DFT results

In4Al3Sb4As3 (space group R3m) (on the lattice of Ga4Al3Sb4As3) was studied in HISS+SOC, where its calculated smallest direct gap equals 0.303 eV.
Within HSE06, As4HgSc4Se (space group R3m) (-1.5% uniaxial strain along [11-20]) is found to have a calculated smallest direct gap of 2.080 eV, an energy relative to the unstrained cell of 0.645 meV/atom and a uniaxial stress, positive in tension of -0.494 GPa.
Within HSE06, GeS (space group Pmn21) is found to have a calculated smallest direct gap of 1.246 eV. Experimentally, GeS (Pnma) has a smallest direct gap of 1.6 eV (single crystal, room-temperature absorption).
2H-S2W (space group P6_3/mmc) (-2% biaxial strain in the (0001) plane) was studied in PET-OMAD-S+D3(BJ) (machine-learned potential), where its volume equals 16.0 Å³ per atom. As measured, unstrained S2W (P63/mmc) has a volume of 17.68 Å³/atom (diffraction).
Within r²SCAN, AsB5N2P2 (space group Imm2) (remark: without LO-TO splitting) is found to have a highest zone-center phonon frequency of 933 cm⁻¹.
ordered Si0.5Sn0.5 (space group P-6m2) (-2% biaxial strain in the (0001) plane) was studied in PBEsol, where its lowest optical phonon at the zone centre (negative if imaginary) equals 41.81 cm⁻¹, its mean lattice thermal conductivity at 300 K equals 45.56 W/(m K), its lattice thermal conductivity across the c axis at 300 K equals 50.99 W/(m K), its lattice thermal conductivity along the c axis at 300 K equals 34.72 W/(m K) and its mean lattice thermal conductivity at 300 K with a single isotope of each element equals 52.43 W/(m K).
Cd4ZnS5 (space group I-4m2) was studied in PET-OMAD-S (machine-learned potential), where its shear modulus (Hill average) equals 19.31 GPa, its Young's modulus (Hill average) equals 52.57 GPa, its elastic constant C11 equals 94.77 GPa, its elastic constant C12 equals 37.35 GPa, its elastic constant C13 equals 55.86 GPa and its elastic constant C33 equals 79.96 GPa.
Lu2S2Te (space group Immm) was studied in PBEsol, where its volume equals 27.2 Å³ per atom.